Formula; Symmetry; Case; Method; Remark; Mean atomic volume [Å3/atom]; experiment
TaBiSr2O6; P21/c; -; vdW-DF-C09; -; 14.9; -
GaInPAs; P-4m2; +0.75% biaxial strain parallel to (001); LAK; -; 25.5; -
Cu; -; -; revPBE; -; 12.3; volume = 11.49 Å³/atom (180 K, diffraction)
PbSiCSn; P3m1; under an applied pressure of 1 GPa; rev-vdW-DF2; -; 20.6; -
VPtNi; Imm2; -; CHGNet 0.3.0 (machine-learned potential); -; 13.2; -
Nb2Ta2TiN5; C2/m; +1% biaxial strain parallel to (010); PBEsol; -; 10.5; -
Zr2HfN3; P21/m; ε_[100] = +1.5%, uniaxial; PET-OMat-S (machine-learned potential); -; 12.1; -
Sb2SSe2; P3m1; under an applied pressure of 3 GPa; PBE+D3; -; 25.3; -
Ga2AsBi; P-4m2; -; r2SCAN; -; 27.1; -
AlGa3N4; P-43m; ε_[111] = -0.5%, uniaxial; rSCAN; -; 11.3; -
GaAlO3; Cm; -2.4% biaxial strain in the (100) plane; PBEsol; -; 9.8; -
Mo4Ta; Fmmm; -; WC; -; 15.9; -
GeSi4; R3m; -; PBEsol; -; 20.5; -
AgAlTe2; I-42d; -; PBE; -; 31.5; volume = 29.31 Å³/atom (diffraction)
buetschliite (CaK2C2O6); -; -3% biaxial strain parallel to (0001); LDA; -; 12.5; unstrained CaK2C2O6 (R-3m): volume = 13.76 Å³/atom (diffraction)
SnZrPbBaO6; Pmm2; -; PBEsol; -; 14.2; -
Al9CuAgIr; P4mm; -; LDA; -; 14.7; -
Ni6BSi2; P-62m; -; r2SCAN; -; 10.0; volume = 10.38 Å³/atom (diffraction)
WTeO6; P4mm; -; PET-OMat-S (machine-learned potential); doubtful; 14.1; -
Al8AsP3Sb4; R3m; ε_[11-20] = +3%, uniaxial; SevenNet-0 (machine-learned potential); -; 25.5; -
layered CoLiO2; R-3m; ε_[0001] = +4.5%, uniaxial; LDA; -; 7.8; unstrained CoLiO2 (R-3m): volume = 8.06 Å³/atom (diffraction)
FeNi; R-3m; ε_[11-20] = -1%, uniaxial; PBEsol; -; 10.7; unstrained FeNi (P4/mmm): volume = 11.49 Å³/atom (diffraction)
NiCoO4; R-3m; ε_[11-20] = -1.5%, uniaxial; PBE+D3(BJ); -; 10.1; -
Pt3NiSi4; Pmc21; -; SevenNet-l3i5 (machine-learned potential); -; 14.6; -
CsI; Fm-3m; -; PBE+D3(BJ); -; 57.5; CsI (Pm-3m): volume = 47.62 Å³/atom (diffraction)
Al4AgNi3; Cmmm; -; PBE; -; 13.3; -
Al2GaScN4; Pm; -; PBE; -; 11.8; -
GaHfN2F; P-6m2; -; PBE; -; 12.4; -
C15 HfW2; Fd-3m; -; r2SCAN; -; 18.2; volume = 18.08 Å³/atom (diffraction)
Al4TeSe2S; P3m1; -; MACE-MPA-0+D3(BJ) (machine-learned potential); -; 25.1; -
hexagonal close-packed Al; -; -2.4% biaxial strain parallel to (0001); PBEsol; -; 15.9; unstrained Al (Fm-3m): volume = 16.60 Å³/atom (diffraction)
NiIrMn6N2; P4/mmm; -; MACE-MPA-0 (machine-learned potential); -; 10.9; -